Simulation summary

Calculations on a (001) surface slab of chromium metal (roughly 10 Å in thickness, outermost Cr sites occupied by Co) with PBEsol yield an E_vac − EF of 4.5 eV.
With PBEsol, we obtain for a hexagonal PdCo2(10-10) slab (P6_3/mmc) (film 14.5 angstroms in thickness) an E_vac − EF of 4.3 eV.
With PBE, we obtain for an orthorhombic W3GeSi5(100) slab (Fmm2) (film 9.1 angstroms in thickness) an E_vac − EF of 4.4 eV.
With PBE+D3(BJ), we obtain for a cubic LaIn3(111) slab (Pm-3m) (film 5.5 angstroms in thickness) an E_vac − EF of 3.4 eV.
Calculations on a hexagonal germanium monotelluride(10-10) slab (P6_3/mmc) (film 14.7 angstroms in thickness) with PBEsol yield an E_vac − EF of 4.3 eV. In experiments on GeTe (R3m), the work function is 4.8 eV (2e+20 carriers per cm³, p-type, from Al-Al2O3-GeTe junction, tunnelling).
With r2SCAN, we obtain for a tetragonal tetrapalladium sulfide(100) slab (P-42_1c) (film 10.1 angstroms in thickness) an E_vac − EF of 4.8 eV.
With PBEsol, we obtain for a tetragonal TiNbO4(100) slab (I-4m2) (film 7.8 angstroms in thickness) an E_vac − EF of 3.8 eV.
Calculations on a rock-salt scandium mononitride(001) slab (film 11.3 angstroms in thickness) with WC yield an E_vac − EF of 3.6 eV.
With LDA, we obtain for a sheet of WTe2 (Pmn21) (1 layer) an E_vac − EF of 4.6 eV. Measurements on WTe2 (Pmn21) find a work function of 4.9 eV ((001) face, laser ARPES).
With r2SCAN, we obtain for a cubic Cs2TaCl6(111) slab (Fm-3m) (film 12.3 angstroms in thickness) an E_vac − EF of 3.2 eV.
With RPBE, we obtain for a (100) film of LaNi2Si2 (about 8 Å thick (on the ordered crystal's own axes)) an E_vac − EF of 3.6 eV.
Calculations on the (0001) surface of beta-MoSi2 (P6222) (11.0 Å film) with LDA yield an E_vac − EF of 4.7 eV. As measured, MoSi2 (I4/mmm) has a work function of 4.73 eV.
Calculations on a L10 PtZn(110) slab (film 18.3 angstroms in thickness) with revPBE yield an E_vac − EF of 4.5 eV.
Calculations on a monoclinic Na6ZnSn2(010) slab (C2/m) (film 10.9 angstroms in thickness) with PBEsol yield an E_vac − EF of 3.2 eV.
Calculations on the (110) surface of ZrTiSi4 (F222) (8.6 Å film) with PBE yield an E_vac − EF of 4.0 eV.
Calculations on a FeB-type hafnium monosilicide(010) slab (film 3.8 angstroms in thickness) with PBEsol (remark: doubtful) yield an E_vac − EF of 4.1 eV.